Computed values

cubic Mo6RhAl (Pm-3) / vdW-DF-cx / computed band gap 0.00 eV
orthorhombic Na2InGaH4 (Amm2) / HSE06 hybrid DFT / computed band gap 1.59 eV
LaSH (P63/mmc) / WC / computed band gap 1.99 eV
ceria (CeO2), biaxially strained by +1.5% in the (111) plane, cell otherwise fixed / optPBE-vdW / computed band gap 1.71 eV [measured: unstrained CeO2 (cubic, Fm-3m): band gap = 3.2 eV]
tetragonal Rb2Li2SSe (P4mm), using the K2Li2SSe cell parameters / HSE06 hybrid DFT / computed band gap 3.95 eV
orthorhombic SrCaPt2Ga (Imm2), (010) plane strained biaxially by -1.5% / HSE06 hybrid DFT / computed band gap 0.00 eV
monoclinic MgZnSi2As4 (Pc) / M06-SX / computed band gap 1.95 eV
rhombohedral ordered Mg0.8Zn0.2O (R-3m), at 6 GPa / HSE06 hybrid DFT / computed band gap 5.57 eV
trigonal MgBeZnSe3 (P3m1) / HSE06 hybrid DFT / computed band gap 3.22 eV
rhombohedral NaGeAs (R3m), using the NaGeP cell parameters / PBE0 / computed band gap 1.70 eV
tetragonal BaGaN (P4/nmm), using the SrGaN cell parameters / HSE06 hybrid DFT / computed band gap 0.00 eV
hexagonal SnCo3Ge2 (P6/mmm) / MS0 / computed band gap 0.00 eV
monoclinic Cu2MgSiSe2Te2 (C2) / HSE06 hybrid DFT / computed band gap 1.86 eV
orthorhombic CaZn3O4 (Amm2) / HSE06 hybrid DFT / computed band gap 2.84 eV
hexagonal BP (P6_3/mmc) / rSCAN / computed band gap 0.00 eV [measured: BP (zincblende, F-43m): band gap = 2.1 eV (300 K)]
GeZr2S3Se3 (P3m1), +1.5% biaxial strain in the (10-10) plane / r2SCAN+rVV10 (remark: doubtful: the gap is so narrow that the bands may be crossed or inverted) / computed band gap 0.04 eV
AlB2-type TaB2, uniaxial strain ε = -2% along [11-20] / rMS-RPBEl / computed band gap 0.00 eV [measured: unstrained TaB2 (P6/mmm): band gap = 0 eV (metallic, no gap)]
MgZnZrTiN4 (P2/m) / HSE06 hybrid DFT / computed band gap 1.79 eV
tetragonal YZrP2 (P4/mmm) / DFT-LDA / computed band gap 0.00 eV
monoclinic HfTiS2Se2 (C2/m) / HSE06 hybrid DFT / computed band gap 0.62 eV
rhombohedral In2Ga3N3As2 (R3m) / HSE06 hybrid DFT / computed band gap 0.00 eV
monoclinic CsAlSe3 (Cc) / DFT (PBEsol) / computed band gap 1.70 eV
cubic HfOsIrAl (F-43m), using the TiOsIrAl cell parameters / B3LYP / computed band gap 1.42 eV
HfPtCuIn (F-43m) / r2SCAN meta-GGA / computed band gap 0.00 eV
W2Mo2S7Se (P3m1) / r2SCAN meta-GGA / computed band gap 0.80 eV
trigonal InGa3P3Sb (P3m1) / HSE06 hybrid DFT / computed band gap 0.31 eV
MoPt2-type CrNi2 / LAK / computed band gap 0.00 eV
orthorhombic Cd2ZrO4 (Pbam), using the Ca2ZrO4 cell parameters / M06 / computed band gap 3.39 eV
triclinic NbTiS4 (P-1) / rVV10 / computed band gap 0.00 eV
MoSSe (Pnma), on the lattice of ZrSSe / r2SCAN-L / computed band gap 0.00 eV [measured: MoSSe (P3m1): band gap = 1.96 eV (film, 1 layer, 13 K, scanning tunnelling spectroscopy)]
monoclinic ZnSbAs2 (Cm) / HISS / computed band gap 0.00 eV
monoclinic Cu2CdGeSe2Te2 (C2) / HSE06 hybrid DFT / computed band gap 0.74 eV